Simulation summary

compound	symmetry	system	theory	remark	result	experiment
francium silver indium fluoride Fr2AgInF6	Fm-3m, #225	-	r2SCANh	-	calculated minimum direct band gap 3.77 eV; crystal density 6.84 g cm⁻³; formation energy ΔE_cp relative to the most competing phases -36 meV atom⁻¹	-
Ge2SeS	P2_1/m, #11	(100) facet	r2SCAN+rVV10	-	surface energy per unit area 0.24 J m-2	-
manganese zinc carbide Mn2ZnC	P6_3/mmc, #194	-	DFT (r2SCAN)	-	modulus of rigidity (G) 98 GPa; tensile modulus 239 GPa	-
Cu3Ga3Al2P2Se6	I-43m	-	r2SCAN+rVV10	-	bulk modulus B_0 78 GPa	-
Mg-Mn-Ga compound MgMn2Ga	I4/mmm, #139	-	DFT (r2SCAN)	-	highest magnetic moment on any atom 3.84 Bohr magnetons; saturation magnetic polarisation J_s 0.00 T; absolute DOS spin polarization at E_F 0.00 %; lowest energy among non-FM spin configurations, referenced to FM -12 meV per magnetic atom	-
barium strontium oxide Ba3SrO3	C2/m, #12	-	DFT (r2SCAN)	the magnetic order is undecided	highest magnetic moment on any atom 0.09 Bohr magnetons; saturation magnetic polarisation J_s 0.01 T; absolute DOS spin polarization at E_F 28 %	-
Mn5CP2	Cmcm	-	r2SCAN+rVV10	-	volume per atom 12.9 Å3/atom	-
CuAgSF6	P1, #1	-	r2SCAN+rVV10	-	calculated minimum direct band gap 0.81 eV	-
YAsS	Pnma, #62	-	DFT (r2SCAN)	-	heat of formation -1.70 eV per atom	-
strontium cobalt oxide Sr3Co2O6	Ccce, #68	-	r2SCAN+U	-	heat of formation -2.28 eV per atom	-
Ru2IrO7	Pnma	-	r2SCAN+rVV10	-	net spin moment 0.00 μB per atom	-
hafnium zirconate	P-4m2, #115	-	hybrid DFT (HSE06)	-	calculated energy band gap 5.97 eV	-
ruthenium niobium oxide RuNb2O7	P1, #1	-	r2SCAN+rVV10	-	volume per atom 11.5 Å3/atom	-
manganese niobium oxide MnNbO4	I4_1md, #109	-	r2SCAN+U	-	heat of formation -2.57 eV per atom	-
CSb3	P321, #150	-	r2SCAN+rVV10	-	heat of formation 0.01 eV per atom	-
gallium sulfide Ga3S7	R-3m, #166	-	r2SCAN+rVV10	-	heat of formation -0.33 eV per atom	-
iron cobalt phosphide FeCoP	Pnma, #62	-	DFT (r2SCAN)	-	highest magnetic moment on any atom 2.15 Bohr magnetons; saturation magnetic polarisation J_s 0.78 T; absolute DOS spin polarization at E_F 42 %; lowest energy among non-FM spin configurations, referenced to FM 33 meV per magnetic atom	-
L21 AlTiMn2	-	-	DFT (r2SCAN)	-	highest magnetic moment on any atom 2.98 Bohr magnetons; saturation magnetic polarisation J_s 0.89 T; absolute DOS spin polarization at E_F 25 %	-
CoNi3Si4	Pm	-	r2SCAN+DMFT at 600 K with a fixed double counting, paramagnetic	-	DMFT spectral gap in the paramagnetic state 0.0 eV; DMFT mass enhancement 1/Z 1.10; Sommerfeld coefficient γ per formula unit from DMFT 5.0 mJ/(mol K²); largest equal-time local moment along one axis in DMFT 1.28 Bohr magnetons; maximum persistent local magnetic moment along one axis in the paramagnetic state (DMFT) 0.10 Bohr magnetons	-
Y5B2	Pmm2	-	DFT (r2SCAN)	the magnetic order is undecided	net spin moment 0.19 μB per atom	-
PdAl2O4	C2/m	-	DFT (r2SCAN)	-	volume per atom 9.9 Å3/atom	-
scandium carbide Sc5C2	P2_1/m, #11	-	DFT (r2SCAN)	the magnetic order is undecided	highest magnetic moment on any atom 0.17 Bohr magnetons; saturation magnetic polarisation J_s 0.00 T; absolute DOS spin polarization at E_F 0.00 %; lowest energy among non-FM spin configurations, referenced to FM -1 meV per magnetic atom	-
sodium magnesium scandium telluride NaMgScTe3	R3m, #160	-	r2SCAN+rVV10	-	volume per atom 28.1 Å3/atom	-
niobium tungsten boride NbWB2	I4_1md, #109	-	DFT (r2SCAN)	-	modulus of rigidity (G) 217 GPa; tensile modulus 529 GPa	-
ZrCO4	P-1, #2	-	r2SCAN+rVV10	-	net spin moment 0.00 μB per atom	-
NiFe2O4	Imma	-	r2SCAN+U	-	highest magnetic moment on any atom 3.93 Bohr magnetons; saturation magnetic polarisation J_s 0.00 T; lowest energy among non-FM spin configurations, referenced to FM -190.7 meV per magnetic atom	NiFe2O4 (Fd-3m): ordered moment 4.73 μB (for Fe, octahedral site, neutron diffraction); NiFe2O4 (trevorite, Fd-3m): saturation magnetisation 0.339 T
Fe2Mo3O8	P63mc	-	the RPA on the spins' coupling (on r2SCAN+U's orbitals)	-	RPA ferromagnetic stabilization energy -8 meV per magnetic atom; RPA cation–anion–cation exchange constant -2.6 meV	-
Ga2TeSe	Cm, #8	-	hybrid DFT (HSE06)	-	calculated energy band gap 1.26 eV	GaTe0.5Se0.5 (alloy, monoclinic, C2/m): band gap 1.8 eV (nanostructure, photoluminescence)
Hf3SiC2	P6_3/mmc, #194	(10-10) facet	DFT (r2SCAN)	-	work function Φ 3.36 eV	-
Sr-Ga-Sn compound SrGaSn5	R3m, #160	-	DFT (r2SCAN)	-	volume per atom 32.3 Å3/atom	-
Pt2ZrSe4	P21/m	-	r2SCAN+rVV10	-	heat of formation -0.85 eV per atom	-
Cs-Ni-Pt compound Cs5NiPt3	P-62m, #189	-	DFT (r2SCAN)	-	calculated minimum direct band gap 0.53 eV	-